DFT (PBEsol) run on wurtzite indium monophosphide (P6₃mc, no. 186), -2% biaxial strain in the (11-20) plane finished: calculated lowest direct bandgap = 0.714 eV [lab value: InP (P63mc): band gap = 1.42 eV (nanostructure, 300 K, photoluminescence)]
revTPSS run on ordered Na₀.₂₅Li₁.₇₅O (Cm, no. 8), +1% biaxial strain in the (010) plane, other dimensions held finished: calculated lowest direct bandgap = 4.173 eV
HSE06@PBE run on Mg3Cd3SeTe5 (P3m1) finished: calculated lowest direct bandgap = 1.845 eV
DFT (PBEsol) run on CuPt-ordered GaP₀.₅As₀.₅ (R3m, no. 160) finished: calculated lowest direct bandgap = 0.955 eV [lab value: GaP0.5As0.5 (alloy, F-43m): smallest direct gap = 2.04 eV (polycrystal, 1e+17 carriers per cm³, 300 K, electroreflectance)]
HSE06@PBE run on LaAgZnAs₂ (P3m1, no. 156), +3.6% shear strain between [1-100] and [0001] finished: calculated lowest direct bandgap = 0.801 eV
DFT (PBEsol) run on HfSiC2 (Cm), +6.75% shear strain between [010] and [100] finished: calculated lowest direct bandgap = 0.753 eV
HSE06 hybrid DFT run on PTeAsSe2, sheet (remark: doubtful: the step to a band edge, which was taken from another method's bands, may not hold here) finished: calculated lowest direct bandgap = 0.713 eV
DFT (PBE) run on SnGe₂Se₃ (I4/mmm, no. 139) (remark: doubtful: the gap is so narrow that the bands may be crossed or inverted) finished: calculated lowest direct bandgap = 0.111 eV
AM05 run on LiYPCl (R3m) finished: calculated lowest direct bandgap = 2.257 eV
r2SCAN+rVV10 run on rhenium nitride tetrachloride (I4, no. 79), +2.4% uniaxial strain along [001], other dimensions held finished: calculated lowest direct bandgap = 1.359 eV
rSCAN run on ordered MoS₀.₅Se₁.₅ (P3m1, no. 156) finished: calculated lowest direct bandgap = 1.280 eV
HSE06 hybrid DFT run on InAlO3 (R3c) finished: calculated lowest direct bandgap = 3.852 eV
RPBE run on ordered InGa₀.₅Al₀.₅O₃ (R3, no. 146) finished: calculated lowest direct bandgap = 2.459 eV
HSE06@PBE run on SrAl₂ZrO₆ (P4/mmm, no. 123), at 6 GPa finished: calculated lowest direct bandgap = 4.341 eV
HSE06@PBE run on lithium strontium orthosilicate (P3₁21, no. 152), +2.25% shear strain between [11-20] and [1-100] finished: calculated lowest direct bandgap = 6.718 eV
DFT (PBE) run on Ge2Si (Imm2) finished: calculated lowest direct bandgap = 0.714 eV